compound, symmetry, case, functional, remark, result, lab value
CaPbHf₂O₆ (calcium lead hafnium oxide), P4/mmm, -, DFT-PBE, without LO-TO splitting, maximum zone-center phonon frequency (no LO-TO splitting) 778 1/cm, -
β-cuprous bromide, -, -, GW (G0W0@LDA), -, calculated lowest direct band-gap energy E_dir 1.286 eV, "CuBr (zinc blende, F-43m): band gap = 3.05 eV (298 K)"
L12 Pd₃Au, -, -, DFT-PBEsol, -, mean density of states in a window of roughly ±0.2 eV centred on EF 1.255 states/eV per atom; Fermi velocity averaged over the Fermi surface 2.962 10⁵ m/s, -
chromium tantalate, Cmmm, -, DFT-PBEsol, -, ΔEf -2.52 eV atom⁻¹, -
GeWO5, Amm2, -, PET-OMat-S (machine-learned potential), -, GH 77.54 GPa; Young's modulus (Voigt–Reuss–Hill average) 201.3 GPa; ν (Hill average) 0.298; vL (polycrystal) 6.631 km s⁻¹; shear sound speed (polycrystalline) 3.555 km s⁻¹; elastic-constant Debye temperature TD 502.6 K, -
Cu2ZnSnSe4, I-42m, +0.8% biaxial strain in the (001) plane, DFT-PBEsol, -, average volume per atom 22.8 Å³ per atom, unstrained Cu2ZnSnSe4 (I-42m): volume = 22.93 Å³/atom (diffraction)
MoSeTe, P-3m1, "-3.6% biaxial strain in the (0001) plane, other dimensions held", PET-OMAD-S+D3(BJ) (machine-learned potential), -, strain-induced change in total energy 37.74 meV atom⁻¹; average in-plane stress (σxx + σyy)/2 (tensile > 0) -8.844 GPa, -
MgCd3Zn2S6, P3m1, -, LDA (VWN), -, calculated band gap Eg 1.24 eV, -